DFT results

DFT (PBEsol) run on Y2ScAlN4 (R3m, No. 160), ordering with R3m symmetry, 30% of pairs unlike finished: volume = 12 Å³/atom
DFT-LDA run on rutile VO2 (P42/mnm) (remark: doubtful) finished: volume = 9 Å³/atom; vs experiment: volume = 9.77 Å³/atom (diffraction)
MEAM (force field) run on Fe2Co7Ni (P3m1, No. 156) finished: volume = 11 Å³/atom
r2SCAN meta-GGA run on InAlSb2 (P3m1, No. 156), -1% uniaxial deformation along [11-20] finished: volume = 32 Å³/atom
DFT (PBE) run on TlAlPAs (R3m, No. 160) finished: volume = 26 Å³/atom
DFT (PBEsol) run on Zn2TeS (P4/mmm) finished: volume = 19 Å³/atom
r2SCAN meta-GGA run on HfTa2NbC4 (R3m, No. 160) finished: volume = 11 Å³/atom
PET-MAD-S 1.6 (machine-learned potential) run on Sn (Pm-3m), at 0.5 GPa finished: volume = 28 Å³/atom; vs experiment: Sn (I41/amd) at ambient pressure: volume = 27.05 Å³/atom (diffraction)
DFT (PBE) run on AgIn (P-6m2, No. 187) finished: volume = 21 Å³/atom
MACE-MPA-0 (machine-learned potential) run on CdZnSe2 (R3m, No. 160) finished: volume = 27 Å³/atom
non-SCC DFTB (tight binding) run on β-quartz silicon(IV) oxide finished: volume = 13 Å³/atom; vs experiment: volume = 13.23 Å³/atom (diffraction)
r2SCAN meta-GGA run on Ga2NP (P3m1, No. 156), -1.2% uniaxial deformation along [0001] finished: volume = 15 Å³/atom